Simulation summary

Within HSEsol, CdZn7Sn8As16 (space group I-4, tetragonal) is found to have a density of 5.63 g/cm³ and an energy above competing phases of 3 meV/atom.
Within r2SCAN meta-GGA, Sc3CoC4 (space group Immm, orthorhombic) is found to have a volume of 11 Å³ per atom. Experimentally, Sc3CoC4 (Immm) has a volume of 11.11 Å³/atom (293 K, diffraction).
SrCa3Pt (space group Cmmm) was studied in r2SCAN meta-GGA, where its volume equals 35 Å³ per atom.
Within HSE06 hybrid DFT, Hg2CdSeS2 (space group Imm2, orthorhombic) is found to have a calculated least direct gap of 0.72 eV and a calculated band gap with spin-orbit coupling of 0.68 eV.
SmCrO3 (space group Pnma) was studied in r2SCAN+U, where its bulk modulus equals 201 GPa.
Ba2(O2)F2 (space group C2/m, monoclinic) was studied in HSE06 hybrid DFT, where its calculated least direct gap equals 5.03 eV and its calculated band gap with spin-orbit coupling equals 5.02 eV.
Cu2MnTe3 (space group Pmmn, orthorhombic) was studied in r2SCAN+rVV10, where its barrier to sliding equals 7.85 meV/Å² and its barrier to sliding, at the harder gap if there are two equals 7.85 meV/Å².
Cu2HgSiS4 (space group Pmn21) was studied in r2SCAN meta-GGA, where its binding energy of a hydrogen-like donor equals 19.9 meV, its orbital radius of a hydrogen-like donor equals 29.3 Å and its static permittivity that screens a point charge equals 12.4.